LuCoO3 perovskite (Pnma): theory against experiment

Volume. Calculations give 9.95 Å³/atom with r2SCAN+U, 9.91 Å³/atom with r²SCAN, 9.78 Å³/atom with GGA-PBEsol, 10.05 Å³/atom with PBE+U, 10.21 Å³/atom with GGA-PBE and 10.66 Å³/atom with CHGNet 0.3.0 (machine-learned potential). Experiment gives 10.01 Å³/atom (diffraction).